GGA-PBE gives a free-standing 2D crystal of GaS (biaxially strained in-plane by +1.2%) a unit cell dimension a of 3.680 Å and a distance between the outermost atomic planes of 4.626 Å.

GGA-PBE gives B3 AlSb a unit cell dimension a of 6.232 Å. Measurements on it find a = 6.13 Å (single crystal, 300 K).

GGA-PBEsol predicts that ordered Hf0.75Zr0.25O2 (space group P-42m) has a unit cell dimension a of 5.048 Å and a lattice constant c of 5.153 Å.

GGA-PBEsol gives AgAu2 (space group Immm) a unit cell dimension a of 2.854 Å, a length of lattice vector b of 4.097 Å, a lattice constant c of 8.643 Å, a calculated density of 16.49 g/cm3, a ⟨d_NN⟩ of 2.854 Å and a shortest nearest-neighbor distance of 2.854 Å.

r2SCAN meta-GGA gives substitutional selenium on the antimony site (Se_{Sb}) (next to 1 Ga and 3 In) in In2GaAsSb2 (space group P3m1) (site fraction 1/8) a unit cell dimension a of 4.440 Å, a lattice constant c of 10.81 Å, a doped-site bond distance d_avg, averaged over the 4 nearest neighbours of 2.727 Å and a volume change per atom of -0.467 %.

GGA-PBEsol predicts that substitutional silicon on the gallium site (Si_{Ga}) in GaAlB2N4 (space group P3m1) (site fraction 1/4) has a unit cell dimension a of 2.842 Å, a lattice constant c of 9.459 Å, a doped-site bond distance d_avg, averaged over the 4 nearest neighbours of 1.750 Å and a volume change per atom of -1.330 %.

PBE+D3(BJ) predicts that Sb substituting for S in Cu2STe (space group P4mm) (25% Sb) has a unit cell dimension a of 3.672 Å, a lattice constant c of 5.622 Å and a doped-site bond distance d_avg, averaged over the 4 nearest neighbours of 2.636 Å.

GGA-PBEsol gives substitutional silicon on the phosphorus site (Si_{P}) (next to 3 Ga and 1 In) in InGa2P2As (space group P3m1) (dopant: Si, 25%) a unit cell dimension a of 3.998 Å, a lattice constant c of 9.956 Å, a doped-site bond distance d_avg, averaged over the 4 nearest neighbours of 2.487 Å and a volume change per atom of 1.244 %.

GGA-PBEsol predicts that C54 TiSi2 (space group Fddd) has a unit cell dimension a of 4.760 Å, a length of lattice vector b of 8.176 Å and a lattice constant c of 8.502 Å. When it is measured, a = 4.8, b = 8.268, c = 8.552 Å (diffraction, on the paper's own axes).

GGA-PBEsol predicts that ordered Cd0.5Zn0.5S (space group P3m1) has a unit cell dimension a of 3.932 Å, a lattice constant c of 6.519 Å, a calculated density of 4.602 g/cm3, a ⟨d_NN⟩ of 2.371 Å and a shortest nearest-neighbor distance of 2.315 Å.

GGA-PBEsol predicts that substitutional tin on the hafnium site (Sn_{Hf}) in tetragonal HfO2 (site fraction 1/8) has a unit cell dimension a of 3.561 Å, a lattice constant c of 5.130 Å, a doped-site bond distance d_avg, averaged over the 8 nearest neighbours of 2.237 Å and a volume change per atom of 0.519 %.

GGA-PBE gives substitutional arsenic on the silicon site (As_{Si}) in MnP-type NiSi (site fraction 1/16) a unit cell dimension a of 5.174 Å, a length of lattice vector b of 3.394 Å, a lattice constant c of 5.624 Å, a doped-site bond distance d_avg, averaged over the 8 nearest neighbours of 2.486 Å and a volume change per atom of 1.065 %.

PBE+D3(BJ) predicts that ε-GaSe (biaxially strained by -0.75% in the (0001) plane) has a unit cell dimension a of 3.751 Å and a lattice constant c of 15.94 Å. As measured, unstrained GaSe (ε (2H), P-6m2) has a = 3.755, c = 15.946 Å.

PBE+D3(BJ) predicts that C2As2Te (space group P-3m1) has a unit cell dimension a of 3.169 Å and a lattice constant c of 9.220 Å.

r2SCAN meta-GGA gives Mg2CdZnO4 (space group Cm) a unit cell dimension a of 12.10 Å, a length of lattice vector b of 3.329 Å and a lattice constant c of 5.798 Å.

GGA-PBE gives ordered Ga0.5Al0.5As (space group C2) a unit cell dimension a of 12.87 Å, a length of lattice vector b of 5.747 Å, a lattice constant c of 8.140 Å, a calculated density of 4.303 g/cm3, a ⟨d_NN⟩ of 2.486 Å and a β angle of the conventional unit cell of 108.5 degrees.